First-principles data

crystal  space group  case  functional  remark  ionization energy [eV]  lab value
orthorhombic BaCl$_2$  Pnma, no. 62  (010)-oriented surface, 9.3 Å thick film  PBE+D3(BJ)  -  6.68  -
rhombohedral MgCd$_4$Se$_3$Te$_2$  R3m, no. 160  (11$\bar{2}$0)-oriented surface, 6.6 Å thick film  LAK  -  5.74  -
trigonal ordered In$_{0.5}$Ga$_{0.5}$N  P3m1, no. 156  (11$\bar{2}$0)-oriented surface, 10.1 Å thick film  PBE+D4  -  5.41  -
trigonal BeCdHgSe$_3$  P3m1, no. 156  (11$\bar{2}$0)-oriented surface, 4.1 Å thick film  r²SCAN  -  6.18  -
monoclinic ordered Sn$_{0.5}$Ge$_{0.5}$Te  Cm, no. 8  (010)-oriented surface, 8.6 Å thick film  rev-vdW-DF2  -  4.56  -
trigonal ordered Mg$_{0.5}$Zn$_{0.5}$O  P3m1, no. 156  (11$\bar{2}$0)-oriented surface, 8.2 Å thick film  PBEsol+D3  -  5.52  -
trigonal ordered ZnS$_{0.5}$Se$_{0.5}$  P3m1, no. 156  (11$\bar{2}$0)-oriented surface, 3.9 Å thick film  GGA-PBEsol  -  6.15  -
rhombohedral Bi$_2$Te$_3$  R$\bar{3}$m, no. 166  sheet, N = 3 layers  HSE  -  5.15  Bi2Te3 (R-3m): ionisation energy 5.3 eV (photoemission threshold)
orthorhombic ordered Hf$_{0.5}$Ti$_{0.5}$O$_2$  Pmn2$_1$, no. 31  (100)-oriented surface, 3.9 Å thick film  GGA-PBE  -  7.56  -
Cd2ZnCl6  C2/m  sheet, 1 layer  PBEsol+D3(BJ)  -  7.90  -
AlSb  -  (110)-oriented surface, 4.4 Å thick film  SCAN  -  5.36  ionisation energy 5.15 eV (single crystal, (110) face, photoelectric threshold)
trigonal Sc$_2$CS  P3m1, no. 156  (11$\bar{2}$0)-oriented surface, 5.6 Å thick film  GGA-PBE  -  3.50  -
trigonal ScCuS$_2$  P3m1, no. 156  (11$\bar{2}$0)-oriented surface, 5.6 Å thick film  GGA-PBE  -  4.96  -
trigonal Ge$_2$SbBiS$_5$  P3m1, no. 156  sheet, N = 2 layers  r2SCAN+rVV10  doubtful  5.80  -
In3PAsSb  P3m1  (11-20) surface, 6.5 Å film  GGA-PBEsol  -  4.92  -
rutile-type SiO$_2$  -  (110)-oriented surface, 11.9 Å thick film  GGA-PBEsol  -  7.99  SiO2 (amorphous): ionisation energy 9.4 eV
monoclinic ordered Al$_{0.75}$In$_{0.25}$N  Cm, no. 8  (010)-oriented surface, 8.0 Å thick film  WC  -  5.41  -
monoclinic MgCdZn$_2$Te$_4$  Cm, no. 8  (010)-oriented surface, 9.0 Å thick film  WC  -  5.44  -
layered hexagonal AlN  P6$_3$/mmc, no. 194  (0001)-oriented surface, 10.4 Å thick film  LDA  -  5.64  AlN (P63mc): ionisation energy 9.5 eV (air-exposed epitaxial film, unchanged after sputter and anneal, synchrotron ARUPS)
trigonal CdSiNSb  P3m1, no. 156  (11$\bar{2}$0)-oriented surface, 9.8 Å thick film  HSE  -  5.14  -
CsO3Cl  Pmn21  (100) surface, 6.6 Å film  GGA-PBEsol  -  6.29  -
zinc blende ZnS  F$\bar{4}$3m, no. 216  (110)-oriented surface, 9.5 Å thick film  GGA-PBEsol  -  6.02  ionisation energy 7.5 eV ((110) face, photoemission)
LiAg2Br3  Cmmm  (100) surface, 8.4 Å film  GGA-PBE  -  5.00  -
orthorhombic GeTiO$_4$  Cmmm, no. 65  (100)-oriented surface, 9.7 Å thick film  GGA-PBE  -  7.44  -
TiO$_2$(B)  C2/m, no. 12  (001)-oriented surface, 12.4 Å thick film  LDA  -  7.22  TiO2 (P42/mnm): ionisation energy 7.57 eV (single crystal, (001) face, UPS work function plus XPS valence-band edge)
Ga2TeSe  P-3m1  sheet, 3 layers  rev-vdW-DF2  doubtful  5.07  -
trigonal CdPbSeTe  P3m1, no. 156  (11$\bar{2}$0)-oriented surface, 11.6 Å thick film  HSEsol  -  5.26  -
ScGaAlN3  P3m1  (11-20) surface, 7.6 Å film  GGA-PBE  -  4.12  -
monoclinic ordered Mg$_{0.6}$Zn$_{0.4}$O  C2/m, no. 12  (100)-oriented surface, 4.3 Å thick film  LDA  -  4.37  -
4H-SnS$_2$  P6$_3$mc, no. 186  sheet, N = 3 layers  r2SCAN+rVV10  -  6.98  SnS2 (P-3m1): ionisation energy 6.44 eV (single crystal, 300 K, slight surface contamination, possible band bending, XPS)
rhombohedral ordered In$_{0.5}$Ga$_{0.5}$Se  R3m, no. 160  sheet, N = 2 layers  PBE+D3(BJ)  doubtful  5.38  -
α-GeTe  -  (11$\bar{2}$0)-oriented surface, 4.2 Å thick film  r²SCAN  -  4.75  -